Simulation summary

1. zinc-blende AlP: r2SCAN-L calculated energy gap 1.86 eV; vs experiment: band gap = 2.45 eV (zincblende, 298 K, indirect)
2. KRbMg3GeP4 (space group P2), +2.4% uniaxial strain along [001]: HSE06 calculated energy gap 1.66 eV
3. AlB2P3 (space group P3m1, #156), under 7.5 GPa: PBEsol calculated energy gap 0.00 eV
4. YAlF6 (yttrium aluminum fluoride) (space group Fm-3m, #225), (001) biaxial strain, ε = -1.5%: HSE06 calculated energy gap 9.63 eV
5. HgCdMn2S3Se (space group Pm, #6), in the unit cell of Zn2CdHgS3Se: HSE06 calculated energy gap 1.37 eV
6. CdZr2N (space group R3m): HSE06 calculated energy gap 0.00 eV
7. GeBi2S4 (space group R-3m, #166): DD-RSH-CAM calculated energy gap 1.03 eV
8. Ga3AlO6 (gallium aluminum oxide) (space group R-3, #148): PBEsol calculated energy gap 2.96 eV; vs experiment: Al0.5Ga1.5O3 (alloy, monoclinic beta, C2/m): band gap = 5.15 eV (film, XPS energy loss onset)
9. MgLu2SnO6 (space group R-3), on the lattice of MgLa2SnO6: HSE06 calculated energy gap 5.05 eV
10. MgCdTe2 (space group P-4m2), +3% biaxial strain in the (001) plane: r2SCAN calculated energy gap 1.80 eV
11. BaSnF4 (barium tin fluoride) (space group Amm2, #38), in the unit cell of BaGeF4: HSE06 calculated energy gap 3.96 eV
12. hexagonal diamond Si (space group P63/mmc), +1% biaxial strain in the (11-20) plane: CAM-B3LYP calculated energy gap 3.69 eV; vs experiment: unstrained Si (4-layer polytype, P63/mmc): band gap = 1.2 eV (optical transmission)
13. Li4AuNI2 (space group Immm): PBEsol calculated energy gap 0.90 eV
14. HfIr3 (space group Pm-3m), +1.5% shear strain between [001] and [110]: AM05 calculated energy gap 0.00 eV
15. InBiTa2O8 (indium bismuth tantalum oxide) (space group P-1, #2): DD-r2SCANH calculated energy gap 5.04 eV
16. cubic perovskite NbBaO3: HSE06 calculated energy gap 0.00 eV